Ga₆Te₃Se₂S, 2D form by PET-OMat-S (machine-learned potential) (remark: doubtful: the cell and its end members may not have kept one structure) -> energy of mixing from Ga2TeSe and Ga2TeS as such sheets -1.426 meV/atom
Ga₃P₃H₂ [R3m, rhombohedral], Te dopant on a P site (Te_P) (site 3 of 3), 1 out of 12 by PBE+D3(BJ) -> lattice constant a 3.877 Å, lattice constant c 32.92 Å, mean distance from the doped site to its nearest neighbour 2.644 Å, change in volume per atom 3.485 %
orthorhombic GeS [Pnma, orthorhombic], 2D form, 1L nanosheet by r2SCAN+rVV10 -> electron affinity 3.26 eV [lab value: GeS (Pnma): electron affinity 4.11 eV (photoemission ionisation energy minus band gap)]
PbBr₂ [P6₃mc, hexagonal], 2D form, 3 monolayers by HSE03 (remark: doubtful) -> electron affinity 4.17 eV
PbSnI₆ [R3, rhombohedral], 2D form, 1L nanosheet by HSE06@PBE -> electron affinity 5.15 eV
KCdSb [P4/nmm, tetragonal], neutral missing K atom (v_K), 24-atom cell, chemical potentials of the pure elements by LDA (remark: doubtful: it includes the strain energy of another functional's geometry) -> defect formation energy 2.09 eV
ordered ZnSe₀.₂₅S₀.₇₅ [P4̄3m, cubic] by PBEsol -> volume 20.0 Å³ per atom
rhombohedral perovskite CsGeBr₃, Al dopant on a Ge site (Al_Ge), 1 out of 7 by PBEsol -> largest spin moment on one atom 0.139 μB
Ba₂TiPbO₆ [Fm3̄m, cubic], N dopant on an O site (N_O), 16.7% N substitution by PBEsol -> lattice constant a 8.311 Å, mean distance from the doped site to its 2 nearest neighbours 2.090 Å, change in volume per atom 1.974 %
B19 TiPt(1 0 0) [Pmma, orthorhombic], 6.9 Å thick film by PET-OMAD-S (machine-learned potential) -> surface energy 2.02 J/m²
Si₂COS(0 1 0) [Cc, monoclinic], 12.3 Å thick film by PBE (remark: doubtful: it includes the strain energy of another functional's geometry) -> surface energy 1.02 J/m²
ordered Ge₀.₂₅Si₀.₇₅O₂ [C2, monoclinic] by HSE06 -> calculated widest gap near the Fermi level 6.840 eV, calculated gap between filled and empty levels 6.840 eV